| Crystal | Space group | System | lab value | Theory | Remark | Phonon-limited resistivity at 300 K [μΩ cm] |
|---|---|---|---|---|---|---|
| hcp Zn | P63/mmc, No. 194 | - | resistivity 5.9 μΩ cm (polycrystal, 293 K, handbook value) | r²SCAN | - | 8.6 |
| cubic Laves phase LaIr2 | - | - | - | r²SCAN | - | 53.1 |
| YNi2 | Fd-3m | - | YNi2 (F-43m): resistivity 123.2 μΩ cm (polycrystal, 300 K) | r²SCAN | - | 23.8 |
| MoP | P-6m2, No. 187 | under 8 GPa pressure | - | GGA-PBEsol | - | 9.1 |
| Pd | - | under 5 GPa pressure | Pd (Fm-3m) at ambient pressure: resistivity 10.8 μΩ cm (bulk value) | r²SCAN | - | 8.6 |
| LaSe | Fm-3m, No. 225 | at the lattice parameters of LaSb | unstrained LaSe (NaCl type, Fm-3m): resistivity 50 μΩ cm | GGA-PBEsol | doubtful | 50.8 |
| ZrTi2HfN4 | P4mm, No. 99 | - | - | GGA-PBEsol | - | 26.0 |
| fluorite-type NiSi2 | - | +4.5% shear, axes [001] and [110] | unstrained NiSi2 (Fm-3m): resistivity 50 μΩ cm (approximate value, silicide formed at 750 C) | r²SCAN | - | 12.1 |
| TiHfCN | P3m1 | - | - | r²SCAN | - | 34.3 |
| Ta2NbCN2 | Amm2, No. 38 | - | - | GGA-PBEsol | - | 21.9 |
| AlB2-type NbB2 | - | - | resistivity 12 μΩ cm (C32, hexagonal) | r²SCAN | - | 9.8 |
| W2Mo | P-3m1, No. 164 | - | - | GGA-PBEsol | - | 5.3 |